First-principles data

Li3Sb (P4/mmm) / r²SCAN / N(E) within ~0.2 eV of E_F: 0.456 states/eV per atom / average band velocity magnitude at E_F: 5.357 10⁵ m/s
ZrSiO4 (F-43m) / PW91 / mean atomic volume: 23.7 Å³/atom; vs measured: ZrSiO4 (I41/amd): volume = 10.91 Å³/atom (diffraction)
CoNiSi2 (Pmc2_1) / GGA-PBEsol / formation enthalpy: -0.62 eV per atom
SnWO5 (Pmn2_1), uniaxially strained by -3% along [100] / GGA-PBE / a-axis lattice constant: 3.702 angstrom / lattice parameter b: 3.898 angstrom / lattice constant c: 13.92 angstrom / density ρ: 6.323 g cm⁻³ / average nearest-neighbour interatomic distance: 1.893 angstrom / shortest Sn–X distance (X in the first shell): 1.963 angstrom
Fe2PdPt3Ni2 (Pmmm) / GGA-PBEsol / a-axis lattice constant: 3.804 angstrom / lattice parameter b: 3.811 angstrom / lattice constant c: 7.279 angstrom / density ρ: 14.49 g cm⁻³ / average nearest-neighbour interatomic distance: 2.630 angstrom
Au3NbSe4 (P-43m) / PBE+D3(BJ)-ATM / computed min. direct gap: 0.892 eV
AlGaO3 (R3c) / LDA / mean atomic volume: 8.8 Å³/atom
MgZr2O5 (Cmcm) / SevenNet-l3i5 (machine-learned potential) / modulus of rigidity (Hill average): 56.67 GPa / E_Hill: 149.8 GPa
VZrC2 (P4/mmm) / LDA / formation enthalpy: -0.55 eV per atom
ordered CdSe0.25Te0.75 (Pmm2), -3% biaxial strain parallel to (100) / HSE06@PBE / computed min. direct gap: 1.167 eV
LaScAl2O6 (I-42m) / SevenNet-0+D3(BJ) (machine-learned potential) / lowest q = 0 optical phonon frequency ν_opt (minus sign if imaginary): -185.3 cm^-1
ZnSiO3 (Ibam), +1% uniaxial strain along [010], other dimensions held / LDA / computed electronic band gap: 3.46 eV
PdTe2, free-standing 2D crystal, -2% equibiaxial in-plane strain / r²SCAN / average nearest-neighbour interatomic distance: 2.591 angstrom / vertical distance between the top and bottom atoms: 1.825 angstrom / shortest Te–X distance (X in the first shell): 2.591 angstrom / maximum first-shell Te–neighbour separation r_max: 2.768 angstrom
ZrTi3S8, sheet / HSE / computed electronic band gap: 0.95 eV
wurtzite BP (P63mc) / PBEsol+D3(BJ) / formation enthalpy: -0.44 eV per atom; vs measured: BP (phase not stated): formation enthalpy = -27.6 kcal/mol (298 K, crystalline, fluorine bomb calorimetry)
LaCuOSe (P4/nmm), uniaxially strained by +1% along [100] / GGA-PBEsol / lowest q = 0 optical phonon frequency ν_opt (minus sign if imaginary): 51.90 cm^-1 / one-third of the trace of the high-frequency dielectric tensor: 8.288 / polarization-averaged long-wavelength refractive index: 2.879
SnSeTe, free-standing 2D crystal, +3.6% equibiaxial in-plane strain / GGA-PBEsol / mean in-plane 2D stress (positive = tensile): 1.975 N/m / N(E) within ~0.2 eV of E_F: 0.290 states/eV per atom
rock-salt InN / revPBE / modulus of rigidity (Hill average): 90.56 GPa / E_Hill: 226.1 GPa / elastic stiffness constant C11: 234.1 GPa / elastic stiffness constant C12: 107.6 GPa / elastic stiffness constant C44: 115.2 GPa / Poisson's ratio (Hill): 0.248
Ti6AlSiC4 (P-6m2), uniaxially strained by +1% along [1-100] / GGA-PBE / a-axis lattice constant: 3.098 angstrom / lattice constant c: 18.14 angstrom / density ρ: 4.324 g cm⁻³ / average nearest-neighbour interatomic distance: 2.221 angstrom / shortest Si–X distance (X in the first shell): 2.710 angstrom / maximum first-shell Si–neighbour separation r_max: 2.714 angstrom; vs measured: unstrained Ti3Si0.5Al0.5C2 (alloy, P63/mmc): density = 4.35 g/cm³ (polycrystal, 298 K)
layered hexagonal ScN / GGA-PBE / computed electronic band gap: 0.42 eV; vs measured: ScN (Fm-3m): band gap = 0.9 eV
In5GaN6 (P31m), uniaxially strained by +1% along [1-100] / GFN1-xTB (tight binding) / mean atomic volume: 16.6 Å³/atom
AuAgSb (P4/nmm) / MACE-MPA-0 (machine-learned potential) / formation enthalpy: 0.01 eV per atom
chalcopyrite AgInS2 (I-42d), +3% equibiaxial strain in (110), other strain components zero / GGA-PBEsol (remark: doubtful: the gap is so narrow that the bands may be inverted) / directionally averaged hole effective mass (harmonic mean): 0.147 m_0
Ag6TeSe5 (P3m1), -3% biaxial strain in the (0001) plane / GGA-PBE / mean atomic volume: 25.9 Å³/atom
Ti2MoRu3Si3 (Amm2) / GGA-PBE / N(E) within ~0.2 eV of E_F: 0.748 states/eV per atom
ordered Sn0.25Ge0.75 (P-3m1), +1.5% biaxial strain parallel to (0001) / GGA-PBEsol (remark: without LO-TO splitting) / highest optical phonon frequency at Γ: 264 cm^-1
MgCd2ZnO4 (Amm2), -1.2% biaxial strain parallel to (001) / GGA-PBEsol / a-axis lattice constant: 3.330 angstrom / lattice parameter b: 6.642 angstrom / lattice constant c: 9.969 angstrom / density ρ: 5.702 g cm⁻³ / average nearest-neighbour interatomic distance: 2.028 angstrom / shortest O–X distance (X in the first shell): 1.975 angstrom
cuprite Cu2O, +2.4% equibiaxial strain in (111), other strain components zero / SevenNet-0+D3(BJ) (machine-learned potential) / lowest q = 0 optical phonon frequency ν_opt (minus sign if imaginary): -31.26 cm^-1
Ga2InPAs2 (I-4m2) / GFN1-xTB (tight binding) / modulus of rigidity (Hill average): 26.76 GPa / E_Hill: 70.38 GPa / elastic stiffness constant C11: 107.0 GPa / elastic stiffness constant C12: 32.04 GPa / elastic stiffness constant C13: 50.20 GPa / elastic stiffness constant C33: 91.97 GPa
TaPt2Te6 (C2/m), at 4.5 GPa / r2SCAN+D3(BJ) / maximum first-shell Ta–neighbour separation r_max: 2.774 angstrom / ΔV/V_0: -8.596 %
Pb2TiTaO6 (P4/mmm) / GGA-PBEsol / N(E) within ~0.2 eV of E_F: 0.293 states/eV per atom
Ti3Ni3Ga2B (Amm2), +2% biaxial strain in the (001) plane / GGA-PBEsol / a-axis lattice constant: 3.043 angstrom / lattice parameter b: 11.72 angstrom / lattice constant c: 6.498 angstrom / density ρ: 6.732 g cm⁻³ / average nearest-neighbour interatomic distance: 2.324 angstrom / shortest Ga–X distance (X in the first shell): 2.422 angstrom